Computed values

At the r2SCAN+rVV10 level, CsLaTe2 (R-3m, rhombohedral) shows an average volume per atom of 42.9 Å3/atom. According to r²SCAN, IrWO6 (P2_1/c, monoclinic) has an average volume per atom of 12.8 Å3/atom. According to r2SCANh, Ca2HoTaO6 (P2_1/c, monoclinic) has an average volume per atom of 12.9 Å3/atom. At the r²SCAN level, Zn2PbSiP4 (I-4, tetragonal) shows an average volume per atom of 21.3 Å3/atom. According to HSE06, Cu2AlS3 (Cc, monoclinic) has an average volume per atom of 18.6 Å3/atom. At the r²SCAN level, GdNi3 (R-3m, rhombohedral) shows an average volume per atom of 14.3 Å3/atom. As measured, it has a volume of 14.70 Å³/atom (diffraction). At the r²SCAN level, SnAsN3 (P21) shows an average volume per atom of 15.2 Å3/atom. At the r2SCAN+rVV10 level, L12 Zr3In shows an average volume per atom of 22.1 Å3/atom. In the lab, Zr3In (Pm-3m) shows a volume of 22.18 Å³/atom (diffraction). According to r²SCAN, ζ-Fe2N-type W2C has an average volume per atom of 12.4 Å3/atom. According to r²SCAN, Tm2Ta3Ge4 (P2_1/c, monoclinic) has an average volume per atom of 18.2 Å3/atom. According to r²SCAN, Li3Ba2NbN4 (C2/c) has an average volume per atom of 15.4 Å3/atom. At the r²SCAN level, Zr3TcPd2 (P4/mmm, tetragonal) shows an average volume per atom of 18.3 Å3/atom. According to r2SCAN+U, ilmenite CdSnO3 has an average volume per atom of 13.0 Å3/atom. At the r²SCAN level, ZnIn2SnO6 (Ibca, orthorhombic) shows an average volume per atom of 12.4 Å3/atom. According to r²SCAN, NiAs-type NiTe has an average volume per atom of 18.5 Å3/atom. In experiments on it, the volume is 18.45 Å³/atom (diffraction). According to r²SCAN, Pr4InGe3 (Pmm2, orthorhombic) has an average volume per atom of 27.2 Å3/atom. At the r²SCAN level, Y2OsC2 (Pnma, orthorhombic) shows an average volume per atom of 16.2 Å3/atom. According to HSE06, B1 BaTe has an average volume per atom of 43.8 Å3/atom. Experiment gives it a volume of 42.62 Å³/atom (diffraction). According to r²SCAN, CaNb2O(P4O13)(P2O7) (C2/m) has an average volume per atom of 14.6 Å3/atom. In experiments on it, the volume is 14.41 Å³/atom (diffraction). According to r²SCAN, Ca5Au2 (C2/c) has an average volume per atom of 31.7 Å3/atom. Experimentally, Ca5Au2 (C2/c) has a volume of 31.50 Å³/atom (diffraction). According to HSE06, SrLaCuS3 (Pnma, orthorhombic) has an average volume per atom of 22.4 Å3/atom. According to r2SCAN+rVV10, B19 MgCd has an average volume per atom of 20.5 Å3/atom. Measurements on it find a volume of 21.31 Å³/atom (diffraction). At the r²SCAN level, Ba5Sb2O2 (Ima2) shows an average volume per atom of 35.2 Å3/atom. At the r2SCAN+rVV10 level, Ca2TeCl2 (P-3m1, trigonal) shows an average volume per atom of 27.6 Å3/atom.